DFT results

1. triclinic CsCuS6 (P-1): vdW-DF-cx cell parameter a 7.007 Å, unit-cell edge length b 10.636 Å, c-axis lattice parameter 11.097 Å, unit-cell parameter α 74.65 °, lattice angle β 87.01 °, unit-cell parameter γ 78.46 °
2. titanite-type CaSi2O5 (C2/c): BLYP elastic modulus C33 328 GPa, elastic modulus C44 39.0 GPa, elastic modulus C66 88.1 GPa
3. orthorhombic Cs2CdGe3Se8 (P212121): DFT-r2SCAN calculated minimum direct energy gap 1.95 eV; vs measured: band gap 2.49 eV (orthorhombic)
4. wulfenite (PbMoO4): DFT-r2SCAN polycrystalline shear modulus G 26.2 GPa, E (polycrystalline average) 70.5 GPa, isotropic Poisson ratio ν 0.344, elastic modulus C11 113 GPa, elastic modulus C12 70.9 GPa, elastic modulus C13 54.5 GPa; vs measured: shear modulus 24.45 GPa (298 K, Hill average from single-crystal elastic constants, ultrasonic pulse), Young's modulus 66 GPa, Poisson's ratio 0.342 (298 K, Hill average from single-crystal elastic constants, ultrasonic pulse), C11 107.2 GPa (single crystal), C12 63.2 GPa (single crystal, 293 K), C13 53 GPa (wulfenite, 298 K)
5. rhombohedral Ba3Cr2O8 (R-3m): PBE+U formation energy -2.65 eV per atom
6. layered LiCoO2, structure from r2SCAN with a Hubbard U correction: an optimally tuned hybrid calculated minimum direct energy gap 2.94 eV
7. rhombohedral Sb2Te3: r2SCAN+D4 cell volume per atom 33.1 Å^3/atom; vs measured: volume 31.24 Å³/atom (diffraction)
8. monoclinic RbPb2Cl5 (P21/c): PBE+D3 cell volume per atom 28.2 Å^3/atom
9. orthorhombic Rb2CuCl4 (Cmce): vdW-DF3-opt2 compression modulus 18 GPa
10. rutile-type CoF2: rev-vdW-DF2 calculated energy band gap 0.35 eV
11. cubic KF (Fm-3m): vdW-DF-cx compression modulus 30 GPa; vs measured: bulk modulus 34.2 GPa (4.2 K)
12. alpha-La2S3: B3LYP cell parameter a 7.748 Å, unit-cell edge length b 4.195 Å, c-axis lattice parameter 16.145 Å; vs measured: a = 7.66, b = 4.22, c = 15.95 Å (diffraction, on the paper's own axes)